First-principles data

Hg3Zn3S5Se in P3m1 by PBEsol -> calculated ε(lowest unoccupied) − ε(highest occupied) 0.000 eV
ordered Sn0.75Si0.25C in No. 215 by MACE-MPA-0 (machine-learned potential) -> polycrystalline shear modulus in the Voigt-Reuss-Hill approximation 65.19 GPa, Young's modulus (Voigt–Reuss–Hill average) 172.3 GPa, maximum zone-centre phonon frequency ω_max of the modelled cell 621.3 1/cm, mixing enthalpy with respect to F-43m SiC and F-43m SnC 17.81 meV atom⁻¹, Poisson's ratio (Hill) 0.322, calculated Vickers hardness (empirical relation) 9.843 GPa
cubic Laves phase CaIr2, Pt incorporated on the Ir sublattice, 1 out of 16 by PBE -> electronic DOS in a window of about ±0.4 eV centered on the Fermi energy 0.832 states/eV per atom
TiZnTe4 in No. 10 by PET-OMAD-S (machine-learned potential) -> V/N 26.8 Å³/atom
RbCuTe in P4/nmm, (100) surface, 11.8 Å film by PBEsol -> EA 2.31 eV
Na5InSe4 in No. 11 by MACE-MPA-0 (machine-learned potential) -> bulk modulus K 21 GPa
K2NiAs2 in No. 63 by PBEsol -> lattice parameter along the a axis 6.532 angstrom, lattice constant b 13.83 angstrom, unit-cell parameter c 5.700 angstrom, crystal density 3.699 g/cm^3, average nearest-neighbor distance 2.710 angstrom, average distance between Ni and its 4 nearest neighbours 2.337 angstrom; vs lab value: a = 6.606, b = 13.867, c = 5.745 Å (diffraction, on the paper's own axes)
MgSn5O6 in No. 25 by SevenNet-l3i5+D3(BJ) (machine-learned potential) -> formation energy from the elements -1.51 eV atom⁻¹